First-principles data

| compound | space group | system | functional | result | measured |
|---|---|---|---|---|---|
| K$_3$Ta$_3$O$_{12}$B$_2$ | P-62m, hexagonal | - | hybrid DFT (HSE06) | calculated smallest direct band-gap energy E$_g$,dir 4.39 eV; mass per unit volume 5.55 g/cm³; E$_{hull}$ (compound itself excluded from the hull) -19 meV/atom | band gap = 4.0 eV (tungsten bronze), density = 5.61 g/cm³ (single crystal, measured density) |
| AgAs2O6 | C2/m | - | hybrid DFT (HSE06) | net magnetic moment μ 0.00 Bohr magnetons per atom | - |
| body-centered cubic molybdenum | - | - | DFT (r2SCAN) | volume per atom 15.6 Å3/atom | volume = 15.58 Å³/atom (diffraction) |
| Si$_2$O$_7$S | C2, monoclinic | compare: mixture | BEEF-vdW | DFT formation energy E$_{form}$ (BEEF-vdW) -2.077 eV/atom; BEEF-vdW ensemble standard deviation of the formation energy 0.166 eV/atom; ensemble error estimate for the energy with respect to the mixture of competing phases 7 meV/atom; fraction of ensemble samples in which its formation from the competing phases is energetically favourable 94 % | - |
| hexagonal beryllium nitride | - | - | DFT (r2SCAN) | mass per unit volume 2.70 g/cm³; E$_{hull}$ (compound itself excluded from the hull) 31 meV/atom; cohesive energy 5.38 eV/atom | density = 2.71 g/cm³ (β, hexagonal, theoretical density) |
| IrRu$_3$Mg$_2$Si$_2$ | P-4m2, tetragonal | - | DFT (r2SCAN) | net magnetic moment μ 0.00 Bohr magnetons per atom | - |
| RbLiS | P213 | - | hybrid DFT (HSE06) | calculated smallest direct band-gap energy E$_g$,dir 3.95 eV | - |
| MnLi$_2$O$_3$ | Fddd, orthorhombic | - | r2SCAN+U | formation energy from the elements -2.20 eV/atom | MnLi2O3 (C2/m): formation enthalpy = -1230 kJ/mol (powder, quoted experimental value) |
| Fe$_5$K$_3$S$_9$ | P-3m1, trigonal | - | r2SCAN+rVV10 | formation energy from the elements -0.76 eV/atom | - |
| Pt$_{11}$Gd$_2$ | P6/mmm, hexagonal | - | DFT (PBE) | largest atomic magnetic moment 6.89 μ_B; saturation magnetization 0.71 T; modulus of the electron spin polarization P(E$_F$) 0.0 %; energy by which FM order is favored over the best competing order 0.0 meV per magnetic atom | - |
| double perovskite RuCrSr$_2$O$_6$ | Fm-3m, cubic | - | DFT (r2SCAN) | net magnetic moment μ 0.00 Bohr magnetons per atom | - |
| triuranium disilicide | P4/mbm, tetragonal | - | DFT (r2SCAN) | mass per unit volume 11.69 g/cm³; cohesive energy 5.42 eV/atom; D(E$_F$) 1.189 per eV per atom | density = 12.2 g/cm³ (tetragonal, X-ray density) |